First-principles data

compound & symmetry & functional & result & measured \\
\hline
MgAu(SeO$_{3}$)$_{2}$ & C2/m & DFT-r2SCAN & mean net atomic charge of Mg from Bader analysis 1.78 e; mean net atomic charge of Au from Bader analysis 0.87 e; mean net atomic charge of Se from Bader analysis 2.03 e; mean net atomic charge of O from Bader analysis -1.12 e & - \\
HfZrNiRh & F-43m & DFT-r2SCAN & density of states at the Fermi level 0.86 per eV per atom & - \\
Cu6Hg3As4S12 & R3 & DFT-HSE06 & calculated E$_{g}$ 1.25 eV & - \\
Cs$_{3}$Rb$_{2}$KH$_{6}$ & C2/m & r2SCAN+rVV10 & shortest K–H bond length 2.88 Å; shortest Rb–H bond length 2.96 Å; shortest Cs–H bond length 3.09 Å & - \\
Co$_{3}$RhAs$_{4}$ & Pm & DFT-r2SCAN & Co 3d partial density of states at the Fermi level per eV per Co atom 0.43; Rh 4d partial density of states at the Fermi level per eV per Rh atom 0.28; As 4s partial density of states at the Fermi level per eV per As atom 0.035; As 4p partial density of states at the Fermi level per eV per As atom 0.16 & - \\
TiFeAs & P4/nmm & DFT-r2SCAN & V$_{zz}$ at the As nucleus 3.60 ×10²¹ V/m²; EFG asymmetry parameter η at the As site 0.00; magnitude of e²qQ/h at the As site 27.1 MHz; highest NQR transition frequency for As 13.5 MHz & - \\
MgZr$_{2}$Al & P4/mmm & DFT-r2SCAN & magnitude of e²qQ/h at the Zr site 14.6 MHz; highest NQR transition frequency for Zr 3.93 MHz; V$_{zz}$ at the Al nucleus -1.39 ×10²¹ V/m²; EFG asymmetry parameter η at the Al site 0.00; magnitude of e²qQ/h at the Al site 4.92 MHz; highest NQR transition frequency for Al 1.47 MHz & - \\
Ba$_{2}$YCu$_{2}$CoO$_{7}$ & Pmmm & r2SCAN+U shifted to the HSE06 gap & calculated absorption onset energy minus bandgap 0.54 eV; direct-transition absorption onset at α = 10 × 10⁴ cm⁻¹ 2.38 eV; α$_{dir}$(589 nm) 2.4 per μm; ideal solar cell efficiency for a 0.5 μm thick absorber with direct absorption only 15.5 % & - \\
ordered ZnGa$_{2.25}$Al$_{2.75}$ & Cmmm & DFT-r2SCAN & shortest Zn–Ga bond length 2.54 Å; NN Al–Al separation 2.66 Å; NN Ga–Ga separation 2.70 Å; shortest Ga–Al bond length 2.75 Å & - \\
YNiIn & P-62m & DFT-r2SCAN & average volume of yttrium atoms by Bader partitioning 15.9 Å^3; average volume of nickel atoms by Bader partitioning 20.3 Å^3; average volume of indium atoms by Bader partitioning 23.8 Å^3 & - \\
Ca2AlTiO5 & Cc & r2SCAN+U & μ_Ti 0.67 μ_B & - \\
Na$_{2}$TiV$_{2}$Se$_{6}$ & P-1 & DFT-r2SCAN & saturation magnetisation μ_0M_s 0.19 T & - \\
Mg$_{3}$PdAu$_{2}$Ga$_{3}$ & P-62m & DFT-r2SCAN & spectral position of the reflectivity minimum 560 nm; reflectivity at the dip wavelength 53 % & - \\
TlBiBr$_{4}$ & C2/c & r2SCAN+rVV10 & calculated E$_{g}$ 2.97 eV & - \\
SrGeO$_{3}$ & R-3 & DFT-HSE06 & calculated minimum direct energy gap 5.66 eV; calculated electronic band gap E$_{g}$ with SOC included 5.29 eV & SrGeO3 (cubic perovskite, Pm-3m): smallest direct gap 3.5 eV, band gap 2.7 eV \\
CsNpO$_{2}$(CO$_{3}$) & P6$_{3}$/mmc & r2SCAN+U & C 2p orbital occupancy per atom 1.4; carbon 2p band centre (filled states only, valence band top at zero) -7.30 eV; O 2p orbital occupancy per atom 4.6; oxygen 2p band centre (filled states only, valence band top at zero) -3.89 eV & - \\